[AFQMC on the volume (with the RPA's size correction and r²SCAN's curve)] tetragonal ordered Sr0.5Ca0.5S [I41/amd]: volume by AFQMC = 25.08 Å³ per atom, bulk modulus by AFQMC = 60 GPa
[AFQMC on the volume (with the RPA's size correction and r²SCAN+rVV10's curve)] triclinic Li2C2O4·8H2O [P-1]: volume by AFQMC = 7.48 Å³ per atom
[AFQMC on the volume (with the RPA's size correction)] cubic NaSbF6 [Fm-3m]: volume by AFQMC = 17.72 Å³ per atom, correction by AFQMC to the volume = -1.5 %, bulk modulus by AFQMC = 29 GPa; vs experimental value: volume 17.13 Å³/atom (diffraction)
[AFQMC on the volume (with the RPA's size correction)] γ-Mg2SiO4: volume by AFQMC = 9.38 Å³ per atom, correction by AFQMC to the volume = 0.2 %, bulk modulus by AFQMC = 199 GPa; vs experimental value: volume 9.36 Å³/atom (diffraction), bulk modulus 183 GPa (ringwoodite, 300 K, isothermal)
[AFQMC on the volume (with the RPA's size correction)] orthorhombic YAl2ThO5N [Pmc21]: volume by AFQMC = 10.71 Å³ per atom, correction by AFQMC to the volume = 0.4 %, bulk modulus by AFQMC = 205 GPa
[AFQMC on the volume (with the RPA's size correction)] thorite (ThSiO4): volume by AFQMC = 13.52 Å³ per atom, correction by AFQMC to the volume = 0.3 %, bulk modulus by AFQMC = 178 GPa; vs experimental value: volume 13.45 Å³/atom (diffraction)
[AFQMC on the volume (with the RPA's size correction)] WMo2N6 [P-62m]: volume by AFQMC = 9.49 Å³ per atom, correction by AFQMC to the volume = 0.2 %, bulk modulus by AFQMC = 284 GPa
[AFQMC on the volume (with the RPA's size correction)] orthorhombic BeSiN2 [Pna21]: volume by AFQMC = 8.37 Å³ per atom, correction by AFQMC to the volume = 0.5 %, bulk modulus by AFQMC = 231 GPa; vs experimental value: volume 8.36 Å³/atom (diffraction)
[AFQMC on the volume (with the RPA's size correction)] tetragonal ZnBeSi2N4 [I-4]: volume by AFQMC = 9.33 Å³ per atom, correction by AFQMC to the volume = 0.5 %, bulk modulus by AFQMC = 217 GPa
[AFQMC on the volume (with the RPA's size correction)] zavaritskite (BiOF): volume by AFQMC = 15.06 Å³ per atom, correction by AFQMC to the volume = -1.0 %, bulk modulus by AFQMC = 127 GPa; vs experimental value: volume 14.57 Å³/atom (diffraction)
[AFQMC on the volume (with the RPA's size correction and r²SCAN's curve)] hexagonal MgWN2 [P63/mmc]: volume by AFQMC = 9.66 Å³ per atom, bulk modulus by AFQMC = 292 GPa
[AFQMC on the volume (with the RPA's size correction and r²SCAN's curve)] cubic KTl2ScF6 [Fm-3m]: volume by AFQMC = 18.23 Å³ per atom, bulk modulus by AFQMC = 44 GPa
[AFQMC on the volume (with the RPA's size correction)] YAP (YAlO3): volume by AFQMC = 10.21 Å³ per atom, correction by AFQMC to the volume = 0.3 %, bulk modulus by AFQMC = 206 GPa; vs experimental value: bulk modulus 192 GPa (isothermal equation of state from diffraction to 8.8 GPa); YAlO3 (P63/mmc): volume 12.34 Å³/atom (diffraction)
[AFQMC on the volume (with the RPA's size correction and r²SCAN's curve)] cubic GeSe [P213]: volume by AFQMC = 25.46 Å³ per atom, bulk modulus by AFQMC = 21 GPa; vs experimental value: GeSe (Pnma): volume 22.91 Å³/atom (diffraction), bulk modulus 37.9 GPa
[AFQMC on the volume (with the RPA's size correction and r²SCAN+rVV10's curve)] tetragonal Cs4SnTe4 [I-42m]: volume by AFQMC = 49.54 Å³ per atom, bulk modulus by AFQMC = 14 GPa
[AFQMC on the volume (with the RPA's size correction)] monoclinic Zn3AsON3 [Cm]: volume by AFQMC = 11.69 Å³ per atom, correction by AFQMC to the volume = 0.8 %, bulk modulus by AFQMC = 151 GPa